At the GGA-PBEsol level, magnesia (MgO) (+3% biaxial strain in (001), no Poisson relaxation) shows an electron effective mass of 0.32 electron masses.

According to rev-vdW-DF2, Pb4SnSe4Te (R3m) (-0.75% biaxial strain in the (0001) plane) has a theoretical smallest direct gap of 0.237 eV. When unstrained Pb4SnSe4Te (alloy, Fm-3m) is measured, the band gap is 0.14 eV (300 K, handbook value).

At the HSE06 hybrid DFT level, lead(II) metavanadate (PbV$_{2}$O$_{6}$) (Pnma) shows a theoretical band gap of 3.18 eV. In the lab, it shows a band gap of 2.6 eV.

According to DFT-LDA, CoZnO$_{2}$ (P3m1) ((0001) plane strained biaxially by -3%) (remark: not the ground state) has a strain normal to the (0001) plane of 3.572 %.

According to GGA-PBE, GdGaO3 (R-3c) has a largest spin moment on one atom of 6.780 μB.

At the GGA-PBEsol level, TiMoN$_{2}$ (C2/m) ((100) plane strained biaxially by +1.6%) shows a volume of 9.8 Å³ per atom.

According to rigid-ion Morse (force field), TiZrO$_{4}$ (I4$_{1}$/a) has an energy relative to the R-3m structure of -278.8 meV/atom.

At the GGA-PBEsol level, Sr$_{2}$CaF$_{6}$ (Immm) ((001) plane strained biaxially by +1.2%) shows an energy relative to the unstrained cell of 1.715 meV/atom and a mean in-plane stress, positive in tension of 1.517 GPa.

According to PBE+D3(BJ), WTiSSe$_{3}$ (P3m1) (+3% biaxial strain in (0001), no Poisson relaxation) has a density of states within about 0.2 eV of the Fermi level of 0.208 states/eV per atom, an energy relative to the unstrained cell of 21.85 meV/atom and a mean in-plane stress, positive in tension of 5.733 GPa.

At the GLLB-SC level, VAsO5 (P-1) (+2% biaxial strain in the (001) plane) shows a theoretical band gap of 2.80 eV.

According to r2SCAN meta-GGA, B2 indium(II) telluride has a bulk modulus of 42 GPa. As measured, it has a bulk modulus of 90.2 GPa (8-coordinate, high-pressure phase).

According to PET-OMat-S (machine-learned potential), Ga3Al3N4As2 (Cm) has a volume of 14.6 Å³ per atom.